First-principles data

We ran r²SCAN+D3(BJ) on the tantalum tungsten selenide TaW3Se8 (Imm2) (uniaxial strain ε = +1.5% along [100]) and found that its longest W–X distance (X = first-shell neighbor) is 2.551 Å and its average transverse strain is -0.260 %.

We ran r²SCAN on the Li-Pd-Ga-Al compound Li4Pd2GaAl (P-6m2) and found that its DOS near EF (about ±0.2 eV) is 0.391 states/eV per atom.

We ran RPA@r²SCAN on the sodium cadmium lead oxide Na2CdPbO4 (P2/m) and found that its formation enthalpy is -1.45 eV atom⁻¹.

When orthorhombic tridymite (O2Si) (C2221) (+2.4% (010) biaxial strain) is calculated with HSE06, the volume is 16.3 Å3/atom. Experiment gives unstrained O2Si (C2221) a volume of 15.08 Å³/atom (diffraction).